Calculated properties

PBE run on Ti-Pb compound Ti₃Pb (space group P6₃/mmc, hexagonal) finished: formation energy = -0.1 eV per atom
r2SCAN+rVV10 run on scandium silver iodide ScAgI₄ (space group P2/m, monoclinic) finished: formation energy = -1.3 eV per atom
r²SCAN run on Ni-Cu-Al compound NiCuAl₂ (space group P4/mmm, tetragonal) finished: formation energy = -0.5 eV per atom
PBE+D3(BJ) run on molybdenum rhenium sulfide MoReS₄ (space group C2/m, monoclinic) finished: formation energy = -0.7 eV per atom
TPSS run on platinum nickel silicide PtNiSi (space group P3m1, trigonal) (remark: doubtful: it includes the strain energy of another functional's geometry) finished: formation energy = -0.5 eV per atom
PBE run on molybdenum platinum sulfide Mo₃PtS₈ (space group P-6m2, hexagonal) (remark: doubtful: it includes the strain energy of another functional's geometry) finished: formation energy = -0.6 eV per atom
PBEsol run on rock-salt cesium bromide finished: formation energy = -1.9 eV per atom; vs experiment: CsBr (Pm-3m): formation enthalpy -406 kJ/mol (298 K)
MACE-MPA-0 (machine-learned potential) run on Ga₂NP (space group P3m1, trigonal) (remark: doubtful: it includes the strain energy of another functional's geometry) finished: formation energy = 0.0 eV per atom
r2SCAN+rVV10 run on Mn-Fe-Pt-Ni compound MnFePt₃Ni₃ (space group P-4m2, tetragonal) (remark: doubtful: it includes the strain energy of another functional's geometry) finished: formation energy = -0.3 eV per atom
PET-OMat-S (machine-learned potential) run on ScBN₂ (space group P-6m2, hexagonal) finished: formation energy = -0.2 eV per atom
MACE-MPA-0 (machine-learned potential) run on CSi₁₁ (space group Cm, monoclinic) finished: formation energy = 0.1 eV per atom
PBE run on beta-silicon nitride finished: formation energy = -1.1 eV per atom; vs experiment: formation enthalpy -828 kJ/mol (powder, 298.15 K, fluorine combustion calorimetry)
SevenNet-l3i5 (machine-learned potential) run on CuSn2ZnO4 (space group P4/nmm) (remark: doubtful: it includes the strain energy of another functional's geometry) finished: formation energy = -1.0 eV per atom
PET-OMAD-S (machine-learned potential) run on ZrMo3N4 (space group P-3m1) finished: formation energy = -0.8 eV per atom
PET-OMat-S+D3(BJ) (machine-learned potential) run on Cu₄HgCdSi₂Se₈ (space group Pm, monoclinic) finished: formation energy = -0.3 eV per atom
PBE run on titanium vanadium silicide TiVSi₂ (space group Pmmm, orthorhombic) finished: formation energy = -0.4 eV per atom